First-principles data

## CdBe4S2Se3 [Imm2], +3% uniaxial strain along [010]
LDA results
total energy per atom referenced to zero strain: 5.373 meV per atom
uniaxial stress (tension positive): 3.342 GPa

## θ-manganese mononitride
PBEsol+DMFT results
largest persistent d-electron local moment in the paramagnet: 3.711 Bohr magnetons
largest instantaneous d-shell moment m_inst: 3.889 Bohr magnetons

## LaAgPdIn [R3m]
PET-OMat-S (machine-learned potential) results
elastic stiffness c44: 23.80 GPa
ν_VRH: 0.368
longitudinal wave speed cL in a polycrystal: 3.295 km/s
polycrystalline transverse sound velocity: 1.504 km/s
elastic Debye temperature θD: 174.9 K

## AuAgCu2 [P4/mmm]
PBEsol results
orientationally averaged ρλ figure of merit: 9.070 10⁻¹⁶ Ω m²
ρ0λ within the basal plane: 8.979 10⁻¹⁶ Ω m²
ρ0λ along c: 9.257 10⁻¹⁶ Ω m²
ν_VRH: 0.376
longitudinal wave speed cL in a polycrystal: 4.080 km/s
polycrystalline transverse sound velocity: 1.817 km/s

## HfTiMoPt [P4mm]
PBEsol results
ΔHf: -0.61 eV/atom

## Mn3Fe2NiAl6 [Cmmm]
HSE06 results
remark: doubtful: it relaxed to a cell whose proportions differ from the given one's by over 8%
mean atomic volume: 13.9 Å³ per atom

## LaYPdCu [Amm2]
PBEsol results
average DOS within approximately ±0.2 eV of the Fermi level: 0.812 states/eV per atom
avg. Fermi velocity vF: 3.560 10⁵ m/s
Hill shear modulus: 20.59 GPa
Young's modulus E in the Hill approximation: 56.38 GPa
Drude ħω_p (rms average over x, y and z): 3.796 eV
orientationally averaged ρλ figure of merit: 14.28 10⁻¹⁶ Ω m²

## cesium hexachloroplumbate(IV) (Cs2PbCl6) [P-3m1]
HISS+SOC results
remark: doubtful
hole effective mass (harmonic mean over directions): 1.821 m₀

## Ga7As4Sb3 [R3m], at 2 GPa
MACE-MPA-0 (machine-learned potential) results
minimum optical phonon frequency ω_min at the Γ point (imaginary modes negative): 26.75 cm^-1

## BeHgZn2S4 [R3m]
PBEsol results
electron effective mass: 0.16 m₀

## KTiF2Br2 [P4/mmm]
PBEsol results
average DOS within approximately ±0.4 eV of the Fermi level: 0.409 states/eV per atom
spin polarisation near the Fermi level: 96.35 %
frequency of the highest optical mode at Γ in the computed cell: 466.9 cm^-1
largest local magnetic moment (spin contribution): 0.748 Bohr magnetons

## double perovskite Ba2ScSbO6, +2.25% (001) biaxial strain
PBEsol results
mean atomic volume: 14.1 Å³ per atom

## Ba2SrAs2 [P-3m1], -1.5% (0001) biaxial strain
LDA results
total energy per atom referenced to zero strain: 3.417 meV per atom
average in-plane stress (tensile positive): -1.008 GPa

## Ba3SrNb2O9 [P-3m1], -2.4% (0001) biaxial strain
M08-SO results
calculated bandgap energy: 7.46 eV

## CsLiSnBr5Cl [P1]
HSE06 results
mass density: 3.400 g/cc
mean nearest-neighbour distance: 2.668 Å
lattice parameter a: 6.883 Å
cell length b: 6.917 Å
lattice parameter c: 8.125 Å
mean nearest-neighbour (NN) distance of chlorine for a coordination number of 2: 2.504 Å

## Ta3TiW4 [Cmmm]
r²SCAN results
ρ(300 K): 11.9 micro-ohm cm

## Pb2CaSnTe4 [P2/m]
PBEsol results
calculated bandgap energy: 0.47 eV

## MgIr2 [Fd-3m]
optB86b-vdW results
mean atomic volume: 16.5 Å³ per atom
lab value: MgIr2 (P63/mmc): volume 16.17 Å³/atom (diffraction)

## Ti3Ni3In2Ga [Amm2]
MACE-MPA-0 (machine-learned potential) results
incompressibility: 126 GPa

## NaSrZnBi [Imm2]
r²SCAN results
calculated bandgap energy: 0.45 eV

## NbO [Pm-3m], at 10 GPa
r²SCAN results
mean atomic volume: 12.1 Å³ per atom
lab value: NbO (Pm-3m) at ambient pressure: volume 12.44 Å³/atom (diffraction)

## KRb3Ag4Se4 [I4mm], under +1.8% shear between [001] and [110]
r²SCAN results
minimum optical phonon frequency ω_min at the Γ point (imaginary modes negative): 29.84 cm^-1

## Fr5CuO2Po [P4/mmm], uniaxial strain ε = +1.5% along [110]
r²SCAN results
mean atomic volume: 41.1 Å³ per atom

## Sn2GeSi [C2/m]
MGGAC results
remark: doubtful
electron effective mass: 0.18 m₀